First-principles data

Formula & Space group & Case & Method & Remark & Result & experiment \\
\hline
MgMo3B8 & No. 12 & - & r²SCAN & - & ρ_calc 6.26 g/cc; E_hull (compound itself excluded from the hull) 62 meV atom⁻¹; atomisation energy per atom 6.02 eV per atom; electronic DOS g(EF) 0.26 per eV per atom & - \\
Cs10Si4Te3 & No. 111 & - & G₀W₀@r2SCAN (with r2SCAN's spin-orbit coupling added) & - & calculated G0W0+SOC direct band gap 2.37 eV; calculated Eg,dir − Eg (G0W0+SOC) 0.04 eV & - \\
Pr8CoV3O16(AsO4)4 & No. 82 & - & r²SCAN & 4f moments left out & net spin moment 0.00 μ_B/atom & - \\
ThCu2In & No. 225 & face: (1 0 0) & r²SCAN & - & weighted surface energy of the Wulff shape 1.30 J m⁻²; particle flatness (Wulff model) 1; Wulff shape elongation 1; Wulff shape sphericity Ψ 0.98; formation energy of a 5 nm nanoparticle -0.074 eV per atom; contribution of {100} to the surface area of the equilibrium crystal shape (ECS) 1 % & - \\
Sr2SnSe3 & No. 164 & - & r²SCAN & - & ρ_calc 4.90 g/cc; E_hull (compound itself excluded from the hull) 48 meV atom⁻¹; atomisation energy per atom 4.09 eV per atom & - \\
monoclinic LaTaO4 & P21/c & - & PBEsol, harmonic & - & minimum PBEsol ω_opt at Γ (< 0 if imaginary) 37 cm-1; PBEsol maximum zone-center phonon frequency without the nonanalytic term 851 cm-1; minimum phonon wavenumber over wave vectors that double the unit cell (DFT-PBEsol, negative when imaginary) 29 cm-1; GGA-PBEsol frequency of the leading phonon instability (negative, 0 if absent) 0 cm-1; highest phonon frequency calculated with PBEsol 852 cm-1; average phonon wavenumber in GGA-PBEsol 329 cm-1 & highest zone-centre phonon = 832 cm⁻¹ (polycrystal, 97.5% dense, infrared reflectivity fit) \\
NiZnSb & Pnma & - & r²SCAN & - & net spin moment 0.00 μ_B/atom & - \\
CuO2 (copper peroxide) & No. 14 & (1 0 0) surface plane & r2SCAN+U+rVV10 & - & surface energy σ 0.48 J m⁻² & - \\